First-principles data

Ca11Al14O32 (C2, No. 5), vacant O site, site 4c at 0.22 0.3 0.63, in the growth that favours it most; r2SCAN with HSE06 band edges (remark: further charges may be stable); charge-state +2 formation energy (EF at the VB maximum): -5.31 eV; charge-state +1 formation energy (EF at the VB maximum): -2.85 eV; charge-state 0 formation energy (EF at the VB maximum): 0.40 eV
Bi2O2(SeO4) (Ccce); r²SCAN; formation enthalpy: -1.09 eV/atom
rock salt SnAs (Fm-3m, No. 225), neutral vacant Sn site, Sn-rich; r²SCAN; formation energy: 0.98 eV
Mg2CdZnSe4 (I-42m, No. 121), vacant Zn site; DD-RSH-CAM (remark: further charges may be stable); charge-state transition level (2-/-) referenced to the VBM: 1.61 eV; charge-state transition level (2-/-) under the CBM: 1.84 eV
double perovskite Sr2NiTeO6 (C2/m, No. 12), (20-1) surface plane, outermost layer half a layer of Ni, subsurface SrO2; r2SCAN+U; site-projected magnetic moment of the outermost Ni atoms: 1.53 Bohr magnetons
RhSi (Pnma, No. 62), (101) surface plane, outermost layer Si, subsurface Si and 2 Rh; r²SCAN; surface energy per unit area: 1.99 J/m²
CoSb2S2O4F12 (P-1, No. 2); r2SCAN+U+rVV10; average volume per atom: 14.6 A^3/atom; vs experiment: volume = 15.64 Å³/atom (diffraction)
Sb2AsS2 (C2/m), (20-1) surface, ending in Sb over SbAsS, from the bulk band edges; r2SCAN+rVV10; E_vac − E_VBM: 4.38 eV
BN (Fmm2), (010) surface, ending in BN over BN; r2SCAN+rVV10; surface energy per unit area: 0.20 J/m²
Si, S–O complex (S_Si–O_i); HSE06 (remark: shallow levels aren't counted); max. stable charge state: 2 e; lowest stable net charge: 0 e
BeO (P6_3mc, No. 186), diffusion of interstitial W, wurtzite, q = +2, unpaired electrons: 2; r²SCAN; Em in the (0 0 1) plane: 1.53 eV; upper bound on the 3D migration barrier: 1.84 eV
Bi2Sn2Se5 (P-3m1, No. 164); HSE06; computed monolayer bandgap Eg: 0.65 eV
ZnNiPdF6 (P-31c, No. 163), (10-10) surface plane, outermost layer half a layer of Pd2F4, subsurface ZnNiF4; r2SCAN+U; surface relaxation Δz of the outer Pd atoms (relative to the slab center, outward positive): -0.58 Å
Ba8AgN2 (C2/m), (010) surface, ending in 2 Ba over Ba4AgN2; r2SCAN+rVV10; mean of the two principal surface stresses (tension positive): 0.3 N/m
BAs, diffusion of interstitial P, zinc-blende, q = +1; RPA+ on r2SCAN's orbitals (remark: this method missed its lab check); 3D migration barrier: 1.19 eV
YRhZn (Cmcm, No. 63), diffusion of interstitial Rh, path: the easiest that leads in all three directions; r2SCAN on a learned potential's paths; energy barrier for 3D migration: 1.70 eV
β-Si3N4 (P63/m), Si on N's site; PBE0; metastable charge-state transition level (0/+) referenced to the VBM: 4.06 eV; metastable charge-state transition level (-/0) referenced to the VBM: 3.18 eV
GaVO3 (P6_3/mmc, No. 194), (0001) surface plane, outermost layer half a layer of GaO, subsurface O, from the bulk band edges; HSE06; E_vac − E_VBM: 6.39 eV
YBS3O12 (C2/c), Cl on O's site, site 8f at 0.15 0.15 0.32; r2SCAN with HSE06 band edges (remark: further charges may be stable); charge-state transition level (-/+) referenced to the VBM: 3.36 eV; charge-state transition level (-/+) under the CBM: 4.21 eV
Bi4CoAl7O18 (P2), (100) surface, ending in Bi over AlO4, from the bulk band edges; HSE06; E_vac − E_VBM: 5.62 eV
V8O15 (P-1, No. 2), (1-10) surface plane, outermost layer half a layer of O, subsurface half a layer of V, 2 O, V, half a layer of O and O; r²SCAN; mean of the two principal surface stresses (tension positive): -1.1 N/m
ScPS4 (P-1, No. 2), (011) surface plane, outermost layer S, subsurface S and Sc; r2SCAN+rVV10; surface relaxation Δz of the outer S atoms (relative to the slab center, outward positive): -0.58 Å
Zn(N3)2 (P2_1/c, No. 14), C-for-N substitution, site 4e at 0.41 0.57 0.82; r2SCAN+rVV10 with HSE06 band edges; PL band width W(300 K) for electron capture by the 0 state: 0.55 eV
Pb2Ti3O8 (C2/m, No. 12); r2SCAN+rVV10; exfoliation energy (E_exf): 34.6 meV/Å²; E_exfoliation: 82 meV per atom; exfoliation energy without layer relaxation: 48.1 meV/Å²
scheelite ScVO4; r²SCAN; average volume per atom: 10.4 A^3/atom; vs experiment: ScVO4 (I41/amd): volume = 11.72 Å³/atom (diffraction)
Ba3Bi2O7 (I4/mmm, No. 139), (001) surface plane, outermost layer O, subsurface Ba; r²SCAN; surface energy per unit area: 0.67 J/m²
MgAu2 (Cmcm, No. 63), (010) surface plane, outermost layer Au, subsurface Au and, on the other side, outermost layer Mg, subsurface Au; r²SCAN; average surface energy of the two slab faces: 1.06 J/m²; mean direction-averaged surface stress (tensile positive): 1.6 N/m
Hf5Si3N (P6_3/mcm, No. 193), (10-10) surface plane, outermost layer Si, subsurface Hf; r²SCAN; WF: 4.37 eV
AlN, diffusion of interstitial B, q = -1, unpaired electrons: 2; r²SCAN (remark: If the spin changes on the way, to 0 unpaired electrons, the barrier in r2SCAN could be as low as 0.70 eV; In HSE06 the form with 0 unpaired electrons is 0.08 eV lower, and its own barrier is 0.64 eV; this method missed its lab check); Em in the (0 0 1) plane: 1.88 eV
SrAs2O6 (P-31m), La on Sr's site, in the growth that favours it most; r2SCAN with HSE06 band edges; formation energy for EF in the middle of the band gap: -0.22 eV
KTP-type KGeO(PO4), H interstitial defect; HSE06; charge-state transition level (-/+) referenced to the VBM: 4.50 eV; charge-state transition level (-/+) under the CBM: 1.14 eV
BaSrZnAs2 (Cmc2_1, No. 36), (100) surface plane, outermost layer BaSrZnAs2, subsurface BaSrZnAs2, from the bulk band edges; r2SCAN+rVV10; E_vac − E_CBM: 2.75 eV